DFT results

We ran OFR2 on pseudo-hollandite TlCr5Se8 and found that its volume is 20.3 Å³/atom. Measurements on TlCr5Se8 (C2/m) find a volume of 20.76 Å³/atom (diffraction).
When Co3Al2Si3O12 (Ia-3d) is calculated with PBE0, the elastic constant C33 is 308 GPa, the elastic constant C44 is 88.1 GPa and the elastic constant C66 is 88.1 GPa.